Simulation summary

Within PBEsol, Ti2Ga (P63/mmc) is found to have a lattice parameter along the a axis of 4.474 Å, a length of lattice vector c of 5.385 Å, a ρ of 5.887 g/cm³, a mean distance to the closest neighbouring atom of 2.620 Å and a smallest interatomic separation of 2.583 Å. In the lab, it shows a = 4.51 Å (NiAs type).

Within LDA, B substituting for Si in 3C-SiC (F-43m) (1 in 27) is found to have a lattice parameter along the a axis of 4.322 Å, an average distance from the dopant site to its 4 nearest neighbors of 1.746 Å and a change in average atomic volume of -1.222 %.

Gold replacing lithium in LiPd<sub>2</sub>Sn (Fm-3m, no. 225) (1 in every 8 substituted) was studied in r²SCAN, where its lattice parameter along the a axis equals 6.319 Å, its average distance from the dopant site to its 8 nearest neighbors equals 2.776 Å and its change in average atomic volume equals 1.171 %.

Within PBEsol, manganese replacing nickel in CoNi<sub>3</sub>Si<sub>8</sub> (Pm-3m, no. 221) (1 in every 6 substituted) is found to have a lattice parameter along the a axis of 5.353 Å, an average distance from the dopant site to its 8 nearest neighbors of 2.296 Å and a change in average atomic volume of -0.008 %.

Within PBEsol, germanium replacing silicon in Pt<sub>2</sub>Si (diplatinum silicide) (I4/mmm, no. 139) (1 in every 8 substituted) is found to have a lattice parameter along the a axis of 3.937 Å, a length of lattice vector c of 5.976 Å, an average distance from the dopant site to its 8 nearest neighbors of 2.514 Å and a change in average atomic volume of 0.912 %.

Within PBE+D3(BJ), Cl incorporated on the S sublattice (site 4 of 4) in Mo3ReS8 (Pmm2) (12.5% Cl doping) is found to have a lattice parameter along the a axis of 3.133 Å, a cell length b of 12.20 Å, a length of lattice vector c of 5.423 Å, an average distance from the dopant site to its 3 nearest neighbors of 2.536 Å and a change in average atomic volume of 0.716 %.

eulytine (bismuth orthosilicate) was studied in PBEsol, where its lattice parameter along the a axis equals 10.28 Å. When Bi4Si3O12 (I-43d) is measured, a = 10.287 Å (diffraction).

NbWSe4 (P-6m2) was studied in PBE+D3(BJ), where its lattice parameter along the a axis equals 3.349 Å and its length of lattice vector c equals 12.66 Å.